DFT results

When NbSe2 (P63/mmc) is measured, the work function is 5.9 eV. Calculations on a two-dimensional structure of 1T-niobium diselenide (space group P-3m1) (2 layers) with r²SCAN yield a vacuum work function of 5.11 eV. Calculations on an orthorhombic SrAg2(110) slab (space group Imma) (6.0 Å film) with r²SCAN yield a vacuum work function of 3.19 eV. With LDA, we obtain for the (110) surface of NaSi2N3 (space group Cmc21) (4.8 Å film) a valence band maximum below the vacuum level of 4.53 eV. Measurements on GeS (orthorhombic layered, Pnma) find an ionisation energy of 5.74 eV (XPS). Calculations on a two-dimensional structure of orthorhombic germanium monosulfide (space group Pnma) (3 layers) with LDA yield a valence band maximum below the vacuum level of 5.13 eV.